DFT results

DFT (PBEsol) gives K$_2$AlH$_5$ [No. 123] (remark: without LO-TO splitting) an ω$_{max}$(Γ) of 1494 cm-1.
DFT (PBEsol) predicts that CoPt$_2$Cu [No. 123] has a DOS within ~0.2 eV of E$_F$ of 0.733 states/eV per atom, an average band velocity magnitude at E$_F$ of 4.339 10⁵ m/s, a near-E$_F$ spin polarization of -42.06 %, a VRH shear modulus G of 101.3 GPa, a modulus of elasticity (Hill average) of 266.4 GPa and an elastic stiffness constant C$_{11}$ of 421.4 GPa.
DFT (r2SCAN) gives MgGa$_2$SnN$_4$ [No. 25] a theoretical smallest valence-to-conduction band gap at the same k-point of 0.916 eV.
GW (G0W0@HSE06) gives Ga$_6$As$_5$Sb [No. 115] a theoretical bandgap of 1.4 eV.
DFT (r2SCAN) predicts that LiAlS$_2$ [No. 115] has a theoretical smallest valence-to-conduction band gap at the same k-point of 3.814 eV.
DFT (PBEsol) predicts that Sr$_2$LuAgF$_8$ [No. 139] has a minimum optical phonon frequency ω$_{min}$ at the Γ point (imaginary modes negative) of 43.90 cm-1, an average high-frequency dielectric constant of 2.534, a mean long-wavelength refractive index of 1.592 and a birefringence (n$_e$ − n$_o$) of -0.013.
N12 gives In$_3$Al$_3$NP$_5$ [No. 156] an elastic stiffness constant C$_{44}$ of 37.80 GPa, a Poisson's ratio (Hill) of 0.288, a Vickers hardness predicted by an empirical model of 6.458 GPa, a polycrystalline P-wave velocity of 5.999 km/s, a polycrystalline transverse sound velocity of 3.276 km/s and a Debye temperature (elastic) of 396.6 K.
DFT (r2SCAN) predicts that In$_4$Bi$_3$Sb [No. 215] has a volume per atom of 38 Å³ per atom.
DFT (r2SCAN) gives Mg$_2$NiN$_2$ [No. 12] ((001) in-plane biaxial strain of +3%) (remark: without LO-TO splitting) an ω$_{max}$(Γ) of 739 cm-1.
DFT (PBEsol) gives Na4AgCl5 [R-3m] a theoretical smallest valence-to-conduction band gap at the same k-point of 2.864 eV.
hybrid DFT (HSE06) gives ZnSbAs [No. 156] a DOS within ~0.2 eV of E$_F$ of 0.319 states/eV per atom and an average band velocity magnitude at E$_F$ of 9.548 10⁵ m/s.
DFT-LDA predicts that Ba2IrO4 [I4/mmm] (+1% biaxial strain in the (110) plane, other dimensions held) has a DOS within ~0.2 eV of E$_F$ of 0.555 states/eV per atom.
MS2 gives orthorhombic VIr a DOS within ~0.2 eV of E$_F$ of 0.519 states/eV per atom and an average band velocity magnitude at E$_F$ of 3.022 10⁵ m/s.
PET-MAD-S 1.6 (machine-learned potential) predicts that NbWAu$_8$ [No. 65] (remark: without LO-TO splitting) has an ω$_{max}$(Γ) of 206 cm-1.
PBE0 gives Hf$_2$TiSiC$_4$ [No. 156] (under 2 GPa pressure) a theoretical bandgap of 2.3 eV.
hybrid DFT (HSE06) gives CaZn2Cu4 [I4/mmm] a DOS within ~0.2 eV of E$_F$ of 0.249 states/eV per atom.
DFT (r2SCAN) predicts that HfZn$_2$Ge [No. 123] has a theoretical bandgap of 0.0 eV.
hybrid DFT (HSE06) gives Zr$_2$NbIr [No. 40] (with the lattice vectors of Ta$_2$NbIr) a theoretical bandgap of 0.0 eV.
DFT (r2SCAN) gives LaRu$_2$RhB$_2$ [No. 65] (with the lattice vectors of YRu$_2$RhB$_2$) an EPC constant λ of 0.422 and a conduction-electron mean free path at 300 K of 6.527 nm.
DFT (PBEsol) predicts that HfGeO$_4$ [No. 88] ((001) in-plane biaxial strain of -1.2%) (remark: without LO-TO splitting) has an ω$_{max}$(Γ) of 790 cm-1.
DFT (PBEsol) gives Zr$_2$AuAs$_4$ [No. 115] a DOS within ~0.2 eV of E$_F$ of 0.254 states/eV per atom, a VRH shear modulus G of 53.17 GPa, a modulus of elasticity (Hill average) of 139.1 GPa, an elastic stiffness constant C$_{11}$ of 187.6 GPa, an elastic stiffness constant C$_{12}$ of 98.40 GPa and an elastic stiffness constant C$_{13}$ of 89.01 GPa.
DFT (r2SCAN) predicts that Cd$_2$HgSeTe$_2$ [No. 44] has a calculated density of 6.331 g/cm^3, an avg. NN distance r$_{NN}$ of 2.761 Å, a cell parameter a of 4.565 Å, a b of 4.566 Å, a c-axis lattice parameter of 19.12 Å and an avg. NN distance at the Hg site (4 neighbors) of 2.772 Å.
hybrid DFT (HSE06) gives Cd$_2$HgZnS$_4$ [No. 160] a cell parameter a of 4.082 Å, a c-axis lattice parameter of 40.21 Å, a calculated density of 5.314 g/cm^3, an avg. NN distance r$_{NN}$ of 2.473 Å, a distance from cadmium to the closest atom in its first coordination shell of 2.526 Å and a longest Cd–neighbour distance in the first coordination sphere of 2.546 Å.
LAK gives Mo$_2$C [No. 164] (with the lattice vectors of Ta$_2$C) a DOS within ~0.2 eV of E$_F$ of 0.616 states/eV per atom and an average band velocity magnitude at E$_F$ of 5.320 10⁵ m/s.
DFT (r2SCAN) gives La$_4$Pd$_3$O$_8$ [No. 139] a DOS within ~0.4 eV of E$_F$ of 0.147 states/eV per atom.
hybrid DFT (HSE06) gives Li$_2$SnO$_3$ [No. 65] (under uniaxial strain of +1.2% in the [100] direction) a longest O–neighbour distance in the first coordination sphere of 2.137 Å and a mean transverse normal strain of -0.355 %.
PET-OMat-S (machine-learned potential) predicts that Nb$_7$Ir [No. 139] has an elastic stiffness constant C$_{44}$ of 39.70 GPa, a Poisson's ratio (Hill) of 0.380, a polycrystalline P-wave velocity of 5.168 km/s, a polycrystalline transverse sound velocity of 2.272 km/s and a Debye temperature (elastic) of 293.0 K.
SevenNet-l3i5 (machine-learned potential) predicts that Al$_4$SnO$_8$ [No. 12] has a bulk modulus K of 158 GPa.
hybrid DFT (HSE06) predicts that CdZnTe$_2$ [No. 160] (shear strain of +6.75% between the [1-100] and [0001] directions) has a theoretical bandgap of 1.6 eV.
DFT (r2SCAN) predicts that GeO [No. 198] has a maximum phonon frequency at Γ (simulation cell) of 464.2 cm-1.
DFT (PBEsol) gives TaTi3C2 [Pm] a theoretical bandgap of 0.0 eV.
vdW-DF-C09 gives CuAu-type NiPt a magnetization M of 0.5 μ_B/atom. Experiment gives Ni0.5Pt0.5 (alloy, Fm-3m) a saturation moment per atom of 0.22 μB (average moment per atom).